First-principles data

At the HSE level, Rb₅TeCl₃ (R3m) shows a calculated bandgap energy of 2.41 eV.
According to vdW-DF3-opt2, KAs₄O₆I (P6/mmm) has a volume per atom of 18.4 Å3/atom. In experiments on it, the volume is 18.45 Å³/atom (diffraction).
According to GGA-PBE, BaTh₃Si₄ (Pmmn) has a calculated bandgap energy of 0.00 eV.
According to r²SCAN, CsBe2F5 (P4132) has a total magnetic moment per atom of 0.00 Bohr magnetons per atom.
At the DFT code (PBEsol) level, Si: the Si(001) surface with 4 N and 2 H added, structure acaff8 shows an energy relative to the starting structure of -5.52 eV.
According to r²SCAN+rVV10, K₃Cu₃Nb₂Se₈ (C2/c) has a total magnetic moment per atom of 0.00 Bohr magnetons per atom.
According to r²SCAN, NdNiGe (Pnma) has a volume per atom of 19.0 Å3/atom.
According to r²SCAN, TmNiGe3 (Cmmm) has a volume per atom of 17.4 Å3/atom.
At the HSE level, ThHfTe₂F₄ (P4mm) shows a calculated minimum direct energy gap of 2.17 eV.
According to r²SCAN, Ba8Pt3P3 (R3) has a volume per atom of 32.8 Å3/atom.
According to r²SCAN+U, a neutral vacancy on the O sublattice (V_O) in K₄FeCrO₈ (P2₁/m) has a net moment change per monovacancy (ΔM_vac) of 0.00 μB.
According to HSE06 defect energies with mass action, WSe₂ grown in a hydrogen ambient (10^−1.5 bar, 1100 °C, anion share 0.62) with Nb at a doping level of 10^20.65 cm⁻³ and given a post-growth anneal at 475 °C has a log10 of the hole concentration in cm⁻³ of 20.65, a log₁₀ of the solute saturation concentration in cm⁻³ of 21.03 and a dopant supersaturation of -0.261 eV.
At the GGA-PBEsol level, ⅔ CN + ⅓ Sb on the Si face of 3C-SiC(111) at −1% strain shows an E_grafting of 0.469 eV per site.
According to GGA-PBE, antiperovskite Lu₃InN(100) (Pm-3m) has a surface energy of 1.17 J/m^2.
According to r²SCAN, K4Na5Lu9O18 (P31m) has a crystal density of 6.96 g/cm^3, a decomposition energy (negative if stable) of 12 meV per atom and a cohesive energy of the solid of 5.75 eV per atom.
At the GGA-PBEsol level, Pa9Sc (P4/nmm) shows a volume per atom of 23.5 Å3/atom.
At the GGA-PBE level, Na₂ThP₂ (P-3m1) (face: (0 0 1)) shows an area fraction of {001} facets in the Wulff shape of 54 %.
According to r²SCAN, Ir2GaBi2 (P-3m1) has a crystal density of 12.40 g/cm^3, a decomposition energy (negative if stable) of 148 meV per atom, a cohesive energy of the solid of 4.39 eV per atom and a total density of states (TDOS) at EF of 0.75 per eV per atom.
At the VASP (PBE) level, Mg paired with P in Al₄Ga₃₁In₁N₃₆ shows a defect level (VBM = 0) of 0.6550 eV, a temperature of the DLTS peak of 316 K, a photoluminescence energy of 2.53 eV and a radiative electron capture coefficient of 1.16 10⁻¹³ cm³/s.
At the HSE06+D3 level, Ga2TeSe2 (I41md) shows a calculated minimum direct energy gap of 2.62 eV, a crystal density of 5.21 g/cm^3 and a decomposition energy (negative if stable) of 5 meV per atom.
According to r²SCAN, ZrTiPd2 (Pmmn) has a total magnetic moment per atom of 0.00 Bohr magnetons per atom.
At the r²SCAN level, KTlZn₂F₆ (Fm-3m) shows a formation enthalpy of -2.59 eV per atom.
According to HSE, Ba₂MgB₆O₁₂ (R-3) has a calculated bandgap energy of 7.32 eV. Experimentally, it has an optical gap of 6.97 eV (single crystal, UV transmission cut-off).
According to our DFT code (PBEsol), GaAs: GaAs with 1 B and 2 H added, and 1 Ga removed, in charge state −2, structure fe81fb has an energy relative to the starting structure of 0.00 eV.